According to HSEsol, Cs$_{16}$PbHg$_7$I$_8$Br$_{24}$ (No. 8) has a magnetization M of 0.00 μB/atom.

According to r2SCAN, CaFe4As3 (Pnma) has an elongation of the equilibrium morphology of 1.24, a particle flatness (Wulff model) of 1.059, a relative area of the most exposed facet family in the Wulff construction of 31 %, a mean surface energy of the equilibrium morphology of 0.89 J m-2, a ΔE$_f$ (5 nm particle) of -0.277 eV/atom and a Wulff shape sphericity Ψ of 0.94.

At the r2SCAN+rVV10 level, SiSeS (No. 14) shows a magnetization M of 0.00 μB/atom.

According to r2SCAN, the (20-21) surface of Ti2Ni3Zn (P63/mmc) has a surface formation energy of 2.17 J m-2.

According to r2SCAN, the MgBeTe$_2$ (114) surface (No. 122) has a surface formation energy of 0.53 J m-2.

At the HSE06 level, strontium magnesium fluoride (No. 36) shows a computed bandgap energy of 9.15 eV.

According to PBEsol, the Sc$_2$TiPt$_3$ (112) surface (No. 71) has a surface formation energy of 1.62 J m-2.

At the r2SCAN level, LiIrAl2 (Fm-3m) shows a cell volume per atom of 13.5 Å³/atom. In experiments on LiIrAl2 (Fm-3m), the volume is 13.54 Å³/atom (diffraction).